DFT results

We ran PBEsol on Mg2CdZnO4 (space group P4/mmm, No. 123) (+1.5% biaxial strain in the (001) plane) and found that its average volume per atom is 10.8 Å³/atom.
We ran PBEsol on PbCd2S3 (space group Cc, No. 9) (-2.4% uniaxial strain along [010]) and found that its average volume per atom is 27.2 Å³/atom.
We ran LDA on Co3Cu2 (space group Immm, No. 71) (-0.8% uniaxial strain along [100]) and found that its average volume per atom is 10.3 Å³/atom.
We ran PBE+D3 on aluminum oxide chloride (space group Pmmn, No. 59) (+2% uniaxial strain along [100]) and found that its average volume per atom is 15.2 Å³/atom. Experiment gives unstrained AlOCl (Pmmn) a volume of 16.71 Å³/atom (diffraction).
When elemental silicon (space group P6_3/mmc, No. 194) is calculated with PBE, the average volume per atom is 14.4 Å³/atom. In experiments on Si (Fd-3m), the volume is 20.02 Å³/atom (diffraction).
We ran r2SCAN on Ta2NbCo9 (space group P-3m1, No. 164) (at 7.5 GPa) and found that its average volume per atom is 11.4 Å³/atom.
When KLaZr2O6 (space group Pmma, No. 51) (+0.75% biaxial strain in the (001) plane) is calculated with CHGNet 0.3.0 (machine-learned potential), the average volume per atom is 14.5 Å³/atom.
We ran PBE on CsKHfF6 (space group P3m1, No. 156) (+2.4% biaxial strain in the (0001) plane) and found that its average volume per atom is 19.4 Å³/atom.
When Li2TaNbO6 (space group R3) (+0.8% uniaxial strain along [0001]) is calculated with PBE, the average volume per atom is 10.9 Å³/atom.
We ran PBE on DyMnZn3 (space group Cmcm, No. 63) and found that its average volume per atom is 18.4 Å³/atom.
We ran PBE+D3 on stannite-type CZGeSe and found that its average volume per atom is 22.1 Å³/atom. In the lab, it shows a volume of 21.73 Å³/atom (diffraction).
When Co5Pd2 (space group C2/m, No. 12) (+1.5% biaxial strain in the (100) plane) is calculated with EAM (force field), the average volume per atom is 12.5 Å³/atom.
When Si2GeSn (space group P-6m2, No. 187) (-1.2% biaxial strain in the (0001) plane) is calculated with GFN1-xTB (tight binding), the average volume per atom is 24.2 Å³/atom.
When SnPb3S4 (space group Cmmm, No. 65) (at 2 GPa) is calculated with CHGNet 0.3.0 (machine-learned potential), the average volume per atom is 25.4 Å³/atom.
We ran LDA on MnRh3B2C2 (space group P-6m2, No. 187) and found that its average volume per atom is 9.3 Å³/atom.
When VSiC2 (space group P3m1, No. 156) (+0.8% biaxial strain in the (0001) plane) is calculated with PET-OMAD-S (machine-learned potential), the average volume per atom is 10.9 Å³/atom.
When vanadium(IV) oxide (space group I4_1/amd, No. 141) is calculated with SevenNet-l3i5 (machine-learned potential), the average volume per atom is 11.5 Å³/atom. In experiments on VO2 (P21/c), the volume is 9.84 Å³/atom (diffraction).
When PbSeO3 (space group P21/m) (+0.5% uniaxial strain along [100]) is calculated with rev-vdW-DF2, the average volume per atom is 16.0 Å³/atom. In experiments on unstrained PbSeO3 (P21/m), the volume is 15.93 Å³/atom (diffraction).
When NbZrCN (space group R3m, No. 160) is calculated with PBEsol, the average volume per atom is 11.5 Å³/atom.
We ran rev-vdW-DF2 on B2NAs (space group P-6m2, No. 187) and found that its average volume per atom is 13.4 Å³/atom.
When InGaAlN3 (space group Cm, No. 8) (+1.2% biaxial strain in the (010) plane) is calculated with PBE, the average volume per atom is 12.9 Å³/atom.
We ran PBEsol on Ag2Nb3S6Te (space group Amm2) and found that its average volume per atom is 18.9 Å³/atom.
We ran PBE on AuNaTe4 (space group P2/c, No. 13) and found that its average volume per atom is 34.0 Å³/atom.
When Heusler MgNi2In (space group Fm-3m) (+1.5% biaxial strain in the (001) plane) is calculated with optB88-vdW, the average volume per atom is 14.8 Å³/atom.